Simulation summary

MACE-MPA-0 (machine-learned potential) predicts that tetragonal magnesium cadmium zinc oxide (MgCdZn2O4) in I-4m2, No. 119 has a single-crystal elastic constant C44 of 71.93 GPa, a Voigt-Reuss-Hill Poisson ratio ν_VRH of 0.322, a longitudinal wave speed cL in a polycrystal of 6.051 km s⁻¹, a speed of sound (shear waves, polycrystal) of 3.104 km s⁻¹ and a ΘD (elastic) of 464.9 K.
MACE-MPA-0 (machine-learned potential) predicts that rhombohedral titanium vanadium tungsten nitride (Ti3VWN5) in R3m, No. 160 has a single-crystal elastic constant C44 of 156.4 GPa, a Voigt-Reuss-Hill Poisson ratio ν_VRH of 0.324, a longitudinal wave speed cL in a polycrystal of 7.077 km s⁻¹, a speed of sound (shear waves, polycrystal) of 3.611 km s⁻¹ and a ΘD (elastic) of 569.3 K.
SevenNet-0 (machine-learned potential) gives RbBiSTe in R3m a single-crystal elastic constant C44 of 12.83 GPa, a Voigt-Reuss-Hill Poisson ratio ν_VRH of 0.329, a longitudinal wave speed cL in a polycrystal of 2.742 km s⁻¹, a speed of sound (shear waves, polycrystal) of 1.384 km s⁻¹ and a ΘD (elastic) of 141.7 K.
SevenNet-l3i5 (machine-learned potential) gives tetragonal VAu7 intermetallic in I4/mmm, No. 139 a single-crystal elastic constant C44 of 19.51 GPa, a Voigt-Reuss-Hill Poisson ratio ν_VRH of 0.436, a longitudinal wave speed cL in a polycrystal of 3.076 km s⁻¹, a speed of sound (shear waves, polycrystal) of 1.038 km s⁻¹ and a ΘD (elastic) of 135.0 K.
DFT-PBEsol predicts that tetragonal CoCs5O2Se in P4/mmm, No. 123 has a single-crystal elastic constant C44 of 5.41 GPa, a highest spin moment of any atom of 1.719 Bohr magnetons, a Voigt-Reuss-Hill Poisson ratio ν_VRH of 0.336, a longitudinal wave speed cL in a polycrystal of 2.683 km s⁻¹, a speed of sound (shear waves, polycrystal) of 1.334 km s⁻¹ and a ΘD (elastic) of 136.3 K.
EAM (force field) gives tetragonal TaPtNi2 intermetallic in P4/mmm, No. 123 a single-crystal elastic constant C44 of 108.7 GPa, a Voigt-Reuss-Hill Poisson ratio ν_VRH of 0.365, a longitudinal wave speed cL in a polycrystal of 4.184 km s⁻¹, a speed of sound (shear waves, polycrystal) of 1.931 km s⁻¹ and a ΘD (elastic) of 274.8 K.
DFT-PBEsol gives rhombohedral lutetium indium oxide (LuInO3) in R3c, No. 161 a single-crystal elastic constant C44 of 62.85 GPa, a Voigt-Reuss-Hill Poisson ratio ν_VRH of 0.329, a longitudinal wave speed cL in a polycrystal of 5.332 km s⁻¹, a speed of sound (shear waves, polycrystal) of 2.692 km s⁻¹ and a ΘD (elastic) of 380.7 K.
SevenNet-0 (machine-learned potential) gives tetragonal cesium lithium iodide (CsLi2I3) in P-4m2, No. 115 a single-crystal elastic constant C44 of 6.70 GPa, a Voigt-Reuss-Hill Poisson ratio ν_VRH of 0.282, a longitudinal wave speed cL in a polycrystal of 2.254 km s⁻¹, a speed of sound (shear waves, polycrystal) of 1.242 km s⁻¹ and a ΘD (elastic) of 121.2 K.
PET-OMat-S (machine-learned potential) gives tetragonal chromium iron silicide (CrFe5Si2) in I4/mmm, No. 139 a single-crystal elastic constant C44 of 168.0 GPa, a Voigt-Reuss-Hill Poisson ratio ν_VRH of 0.261, a longitudinal wave speed cL in a polycrystal of 6.493 km s⁻¹, a speed of sound (shear waves, polycrystal) of 3.693 km s⁻¹ and a ΘD (elastic) of 553.7 K.
PET-MAD-S 1.6 (machine-learned potential) predicts that tetragonal silver gallium telluride in I-42d, No. 122 has a single-crystal elastic constant C44 of 22.41 GPa, a Voigt-Reuss-Hill Poisson ratio ν_VRH of 0.336, a longitudinal wave speed cL in a polycrystal of 3.403 km s⁻¹, a speed of sound (shear waves, polycrystal) of 1.692 km s⁻¹ and a ΘD (elastic) of 180.4 K. Experiment gives AgGaTe2 (I-42d) a longitudinal speed of sound of 2.99 km/s and a Debye temperature of 212 K (chalcopyrite).
PET-OMat-S+D3(BJ) (machine-learned potential) gives rhombohedral Bi4STe2 in R-3m, No. 166 (in the Sb4Te2S lattice) (remark: doubtful: it relaxed to a cell whose proportions differ from the given one's by over 8%) a single-crystal elastic constant C44 of 49.64 GPa and a Voigt-Reuss-Hill Poisson ratio ν_VRH of 0.388.
PET-OMat-S (machine-learned potential) gives hexagonal YRu intermetallic in P63/mmc, No. 194 a single-crystal elastic constant C44 of 35.88 GPa, a Voigt-Reuss-Hill Poisson ratio ν_VRH of 0.315, a longitudinal wave speed cL in a polycrystal of 4.633 km s⁻¹, a speed of sound (shear waves, polycrystal) of 2.406 km s⁻¹ and a ΘD (elastic) of 281.2 K.
PET-OMat-S (machine-learned potential) predicts that rhombohedral Ca2Rh3Pt intermetallic in R-3m, No. 166 has a single-crystal elastic constant C44 of 60.78 GPa, a Voigt-Reuss-Hill Poisson ratio ν_VRH of 0.300, a longitudinal wave speed cL in a polycrystal of 4.838 km s⁻¹, a speed of sound (shear waves, polycrystal) of 2.585 km s⁻¹ and a ΘD (elastic) of 326.5 K.
PET-OMAD-S+D3(BJ) (machine-learned potential) predicts that Sb4Se3 in R-3m has a single-crystal elastic constant C44 of 39.74 GPa and a Voigt-Reuss-Hill Poisson ratio ν_VRH of 0.326.
EAM (force field) gives tetragonal FeCo8 intermetallic in I4/mmm, No. 139 a single-crystal elastic constant C44 of 97.65 GPa, a Voigt-Reuss-Hill Poisson ratio ν_VRH of 0.352, a longitudinal wave speed cL in a polycrystal of 5.304 km s⁻¹, a speed of sound (shear waves, polycrystal) of 2.534 km s⁻¹ and a ΘD (elastic) of 379.2 K.
PET-MAD-S 1.6 (machine-learned potential) predicts that hexagonal magnesium copper selenide (MgCuSe2) in P-6m2, No. 187 has a single-crystal elastic constant C44 of 14.47 GPa, a Voigt-Reuss-Hill Poisson ratio ν_VRH of 0.388, a longitudinal wave speed cL in a polycrystal of 4.144 km s⁻¹, a speed of sound (shear waves, polycrystal) of 1.771 km s⁻¹ and a ΘD (elastic) of 212.6 K.
PET-OMAD-S (machine-learned potential) gives rhombohedral S6Se2Sn3Ti in R-3m, No. 166 a single-crystal elastic constant C44 of 24.84 GPa, a Voigt-Reuss-Hill Poisson ratio ν_VRH of 0.236, a longitudinal wave speed cL in a polycrystal of 3.952 km s⁻¹, a speed of sound (shear waves, polycrystal) of 2.323 km s⁻¹ and a ΘD (elastic) of 269.8 K.
DFT-PBEsol predicts that CoTiF6 in Fm-3m has a single-crystal elastic constant C44 of 21.36 GPa, a highest spin moment of any atom of 2.715 Bohr magnetons, a Voigt-Reuss-Hill Poisson ratio ν_VRH of 0.323, a longitudinal wave speed cL in a polycrystal of 6.886 km s⁻¹, a speed of sound (shear waves, polycrystal) of 3.520 km s⁻¹ and a ΘD (elastic) of 483.5 K.
SevenNet-l3i5 (machine-learned potential) predicts that tetragonal Fe4IrGa5 intermetallic in P4/mmm, No. 123 has a single-crystal elastic constant C44 of 74.13 GPa, a Voigt-Reuss-Hill Poisson ratio ν_VRH of 0.328, a longitudinal wave speed cL in a polycrystal of 4.305 km s⁻¹, a speed of sound (shear waves, polycrystal) of 2.176 km s⁻¹ and a ΘD (elastic) of 311.2 K.
PET-OMAD-S (machine-learned potential) gives SrRh6Sn3Bi in P-6m2 a single-crystal elastic constant C44 of 60.67 GPa, a Voigt-Reuss-Hill Poisson ratio ν_VRH of 0.346, a longitudinal wave speed cL in a polycrystal of 4.482 km s⁻¹, a speed of sound (shear waves, polycrystal) of 2.176 km s⁻¹ and a ΘD (elastic) of 275.2 K.
DFT-PBEsol predicts that rhombohedral Rb3SeTe3V in R3m, No. 160 has a single-crystal elastic constant C44 of 5.21 GPa.
DFT-PBEsol gives tetragonal Fe2NiPd intermetallic in P4/nmm, No. 129 a single-crystal elastic constant C44 of 78.17 GPa, a Voigt-Reuss-Hill Poisson ratio ν_VRH of 0.344, a longitudinal wave speed cL in a polycrystal of 5.580 km s⁻¹, a speed of sound (shear waves, polycrystal) of 2.718 km s⁻¹ and a ΘD (elastic) of 397.0 K.
MACE-MPA-0 (machine-learned potential) predicts that hexagonal chromium aluminum nitride (Cr4AlN3) in P63/mmc, No. 194 has a single-crystal elastic constant C44 of 93.01 GPa, a Voigt-Reuss-Hill Poisson ratio ν_VRH of 0.266, a longitudinal wave speed cL in a polycrystal of 6.648 km s⁻¹, a speed of sound (shear waves, polycrystal) of 3.751 km s⁻¹ and a ΘD (elastic) of 585.0 K.
MACE-MPA-0 (machine-learned potential) gives rhombohedral magnesium manganese hafnium oxide (MgMn2HfO6) in R3, No. 146 a single-crystal elastic constant C44 of 49.31 GPa, a Voigt-Reuss-Hill Poisson ratio ν_VRH of 0.327, a longitudinal wave speed cL in a polycrystal of 6.093 km s⁻¹, a speed of sound (shear waves, polycrystal) of 3.091 km s⁻¹ and a ΘD (elastic) of 459.5 K.